Calculated properties

When SiC (silicon carbide) in P3m1 (uniaxial strain ∥ [1-100]: +2%) is calculated with DFT-r2SCAN, the cell volume per atom is 10 A^3/atom. Experimentally, unstrained SiC (R3m) has a volume of 10.34 Å³/atom (diffraction).

We ran DFT-r2SCAN on CsBiSSe in R3m (+1.6% (0001) biaxial strain) and found that its average electron effective mass is 0.23 m₀.

We ran DFT (LDA) on NbMoTe$_4$ in Amm2 (uniaxial strain ∥ [100]: +1.6%) and found that its calculated bandgap energy is 0.0 eV.

We ran MACE-MPA-0 (machine-learned potential) on Mg$_2$Be$_2$Zn$_3$S$_7$ in Cm and found that its Hill shear modulus is 31.04 GPa, its Hill-averaged Young's modulus is 81.08 GPa, its Voigt-Reuss-Hill Poisson ratio ν$_{VRH}$ is 0.306, its isotropic aggregate V$_P$ is 6.069 km s⁻¹, its speed of sound (shear waves, polycrystal) is 3.208 km s⁻¹ and its θ$_D$ from elastic constants is 399.0 K.